the Al2AsP (010) surface (space group Pmc2_1, #26) (20.4 Å film) was studied in DFT-PBE, where its computed smallest direct gap equals 1.608 eV. Within PBE0@PBE, the anatase HfO2 (100) surface (6.0 Å film) is found to have a computed smallest direct gap of 6.792 eV. In the lab, bulk HfO2 (monoclinic, P21/c) shows a smallest direct gap of 5.61 eV (powder, 300 K, diffuse reflectance). Bi2SSeTe (space group R3m, #160) was studied in PW91, where its computed smallest direct gap equals 0.222 eV. Within HSE06@PBE, a sheet of 2H-SnS2 (space group P-3m1) (2 layers) is found to have a computed smallest direct gap of 2.547 eV. In experiments on bulk SnS2 (CdI2 type (C6), P-3m1), the smallest direct gap is 2.88 eV (direct transition, optical absorption). Within PBE0@PBE, the zincblende SiGe (110) surface (7.8 Å film, hydrogen-capped) is found to have a computed smallest direct gap of 2.485 eV. Within DFT-PBEsol, the (11-20) surface of alpha-GeTe (space group R3m) (6.2 Å film) is found to have a computed smallest direct gap of 0.566 eV. A 2D sheet of GaS (space group R-3m, #166) (2 layers) was studied in r2SCAN+D3(BJ), where its computed smallest direct gap equals 2.476 eV. Experiment gives GaS (3-layer polytype, R-3m) a band gap of 2.55 eV (film, room-temperature photoluminescence). Li3Bi (space group P63/mmc) was studied in DFT-PBE, where its computed smallest direct gap equals 1.011 eV. Within DFT-PBEsol, the InGa2Al3As6 (010) surface (space group Cm, #8) (6.1 Å film) is found to have a computed smallest direct gap of 0.440 eV. A (001)-oriented film of MgZnO2 (about 9 Å thick ({100} on the underlying cubic axes)) was studied in HSE06@PBE, where its computed smallest direct gap equals 4.125 eV. Within HSE06@PBE, the orthorhombic ZnSiN2 (100) surface (7.9 Å film) is found to have a computed smallest direct gap of 3.457 eV. Within DFT-r2SCAN, rutile SnO2 is found to have a computed smallest direct gap of 1.686 eV. In experiments on it, the band gap is 3.54 eV (rutile, 298 K, direct). A 2D sheet of Bi2Sb2SeSTe4 (space group Cm, #8) (2 layers) was studied in optB88-vdW, where its computed smallest direct gap equals 0.475 eV. MgHgS2 (space group R3m) was studied in PW91, where its computed smallest direct gap equals 0.770 eV. Within HSE06@PBE, the (11-20) surface of YAgSe2 (space group P3m1) (8.3 Å film) is found to have a computed smallest direct gap of 2.780 eV. the C3Si (11-20) surface (space group R3m, #160) (5.7 Å film) was studied in PBE0@PBE, where its computed smallest direct gap equals 1.917 eV.